Task: estimate the DFT-PBEsol result for MgCd2P2 (P-3m1) (at 6 GPa).
Answer: mean atomic volume 19 Å^3/atom

Q: What does rev-vdW-DF2 give for Ge2Al2Te5 (P-3m1) (-2.4% biaxial strain in the (0001) plane)?
A: The mean atomic volume is 27 Å^3/atom.

Task: estimate the DFT-PBEsol result for rhombohedral Ga5ScN6 (R3).
Answer: mean atomic volume 12 Å^3/atom

In experiments on unstrained Nb2O5 (C2/c), the volume is 11.91 Å³/atom (diffraction).
Q: What does DFT-PBE give for orthorhombic Nb2O5 (Cmmm) (under uniaxial strain of -0.8% in the [100] direction)?
A: The mean atomic volume is 14 Å^3/atom.

Q: What does MACE-MPA-0 (machine-learned potential) give for Hf4AuCu (C2/m) (-3% biaxial strain in the (001) plane)?
A: The mean atomic volume is 19 Å^3/atom.

Task: estimate the PET-OMat-S (machine-learned potential) result for monoclinic NiCo2As2Cl2 (Cm).
Answer: mean atomic volume 17 Å^3/atom

Task: estimate the PET-OMat-S+D3(BJ) (machine-learned potential) result for trigonal Li2ZrN2 (P-3m1) (under uniaxial strain of +1.5% in the [11-20] direction).
Answer: mean atomic volume 10 Å^3/atom

Task: estimate the CHGNet 0.3.0+D3(BJ) (machine-learned potential) result for tetragonal YScAlN3 (I4mm) (at p = 6 GPa).
Answer: mean atomic volume 11 Å^3/atom